Simulation summary

BeZn2Te3 [No. 156], under 1 GPa
functional: r²SCAN
mean atomic volume: 26.1 Å³/atom

YSeI [No. 59]
functional: HSE06+D3
mean atomic volume: 36.3 Å³/atom

Ti6InPb [No. 200]
functional: PET-OMAD-S (machine-learned potential)
mean atomic volume: 17.6 Å³/atom

CaNi2As2 [No. 164]
functional: r²SCAN
mean atomic volume: 17.9 Å³/atom

NaIrS2 [P-3m1]
functional: r²SCAN
mean atomic volume: 18.0 Å³/atom

Li2CN2 (lithium cyanamide) [No. 166]
functional: HSE
mean atomic volume: 10.6 Å³/atom
measured: Li2CN2 (I4/mmm): volume = 11.78 Å³/atom (diffraction)

NaCdAs [No. 187]
functional: r²SCAN
mean atomic volume: 26.4 Å³/atom
measured: NaCdAs (Pnma): volume = 22.71 Å³/atom (diffraction)

AgNCO [Cmcm], -1% biaxial strain in the (100) plane
functional: HSE06+D3
remark: doubtful: it relaxed to a cell whose proportions differ from the given one's by over 8%
mean atomic volume: 16.0 Å³/atom